Task: estimate the r2SCAN+SOC result for La3Bi6SbAs2 (C2/m) (biaxially strained by +1% in the (010) plane, cell otherwise fixed).
Answer: density of states within about 0.4 eV of the Fermi energy 0.600 states/eV per atom

Q: What does GGA-PBEsol give for Li3HfZr2Se6 (P-31m)?
A: The density of states within about 0.4 eV of the Fermi energy is 0.377 states/eV per atom, the arithmetic mean of the Voigt and Reuss shear moduli is 40.30 GPa, the modulus of elasticity (Hill average) is 98.04 GPa, the Γ-point frequency of the computational cell's topmost phonon branch is 327.7 cm^-1, the energy relative to the composition-weighted average of LiZrSe2 and LiHfSe2 in their P-3m1 forms is -1.502 meV/atom and the Poisson's ratio (Hill) is 0.216.

Task: estimate the N12-SX result for HgGeTe (P3m1).
Answer: density of states within about 0.4 eV of the Fermi energy 0.130 states/eV per atom

Task: estimate the GGA-PBEsol result for ordered Ba0.5Ca0.5InN (Imma).
Answer: density of states within about 0.4 eV of the Fermi energy 0.195 states/eV per atom

Task: estimate the DFT-LDA result for CdI2-type palladium ditelluride.
Answer: density of states within about 0.4 eV of the Fermi energy 0.482 states/eV per atom

Task: estimate the HSE06 hybrid DFT result for Cu2GaS3 (Cm).
Answer: density of states within about 0.4 eV of the Fermi energy 0.389 states/eV per atom

Q: What does LDA (VWN) give for Ag2Pd2Al3 (Imm2)?
A: The density of states within about 0.4 eV of the Fermi energy is 0.317 states/eV per atom.

Q: What does r2SCAN+rVV10 give for VAu (P2/m) (remark: doubtful: the cells may differ in a second way, such as a distortion that only some of them made, so their differences needn't come from the stated change)?
A: The density of states within about 0.4 eV of the Fermi energy is 0.978 states/eV per atom.

Task: estimate the DFT-LDA result for Zr2Mo (Fmmm).
Answer: density of states within about 0.4 eV of the Fermi energy 1.432 states/eV per atom

Q: What does LAK give for SnPbSi2CGe3 (Cm)?
A: The density of states within about 0.4 eV of the Fermi energy is 0.082 states/eV per atom.

Task: estimate the BEEF-vdW result for Ti4Mo4C3N (I4mm).
Answer: density of states within about 0.4 eV of the Fermi energy 0.397 states/eV per atom

Task: estimate the vdW-DF3-opt1 result for Sn2S2SeTe (P1).
Answer: density of states within about 0.4 eV of the Fermi energy 0.240 states/eV per atom

Q: What does GGA-PBEsol give for LaCo2Si2 (Fmmm)?
A: The density of states within about 0.4 eV of the Fermi energy is 0.782 states/eV per atom and the Γ-point frequency of the computational cell's topmost phonon branch is 387.4 cm^-1.

Q: What does rMS-RPBEl give for Ta4Nb4NiPd3 (I4mm)?
A: The density of states within about 0.4 eV of the Fermi energy is 0.780 states/eV per atom.

Q: What does PBEsol+SOC give for MnVCo6Si4 (C2/m)?
A: The density of states within about 0.4 eV of the Fermi energy is 0.770 states/eV per atom, the maximum local spin moment is 3.061 Bohr magnetons and the maximum on-site orbital magnetic moment (absolute value) is 0.029 Bohr magnetons.

Q: What does optB88-vdW give for W2IrRh5 (Amm2)?
A: The density of states within about 0.4 eV of the Fermi energy is 0.700 states/eV per atom.

Q: What does DFT-LDA give for ruthenium dinitride (Pnnm)?
A: The density of states within about 0.4 eV of the Fermi energy is 0.528 states/eV per atom.

Q: What does HSE06 hybrid DFT give for ZrIn3 (Fmmm)?
A: The density of states within about 0.4 eV of the Fermi energy is 0.305 states/eV per atom.

Task: estimate the DFT-LDA result for TiPd2 (Fmmm).
Answer: density of states within about 0.4 eV of the Fermi energy 0.663 states/eV per atom

Q: What does GGA-PBEsol give for Mg4Pd6SbAs (C2/m)?
A: The density of states within about 0.4 eV of the Fermi energy is 0.350 states/eV per atom, the arithmetic mean of the Voigt and Reuss shear moduli is 34.43 GPa, the modulus of elasticity (Hill average) is 94.20 GPa, the Γ-point frequency of the computational cell's topmost phonon branch is 290.7 cm^-1, the energy relative to the composition-weighted average of Mg2Pd3Sb and Mg2Pd3As in their P-3m1 forms is 0.141 meV/atom and the Poisson's ratio (Hill) is 0.368.

Q: What does r2SCAN meta-GGA give for manganese aluminum boride MAB phase (Cmmm)?
A: The density of states within about 0.4 eV of the Fermi energy is 0.390 states/eV per atom, the spin polarization near E_F is 44.71 % and the maximum local spin moment is 0.533 Bohr magnetons.
Experiment gives it an ordered moment of 0.71 μB (for Mn, at 1.6 K, by neutron diffraction).

Q: What does r2SCAN+D3(BJ) give for ordered AgBr0.5I0.75Cl0.75 (Cm)?
A: The density of states within about 0.4 eV of the Fermi energy is 0.599 states/eV per atom, the Γ-point frequency of the computational cell's topmost phonon branch is 239.6 cm^-1 and the energy relative to the composition-weighted average of Ag2BrCl3 and Ag2BrI3 in their Pm forms is -4.824 meV/atom.

Task: estimate the WC result for Ti2ZnN (C2/m).
Answer: density of states within about 0.4 eV of the Fermi energy 0.605 states/eV per atom

Q: What does GGA-PBEsol give for AuCaBi (F-43m)?
A: The density of states within about 0.4 eV of the Fermi energy is 0.147 states/eV per atom.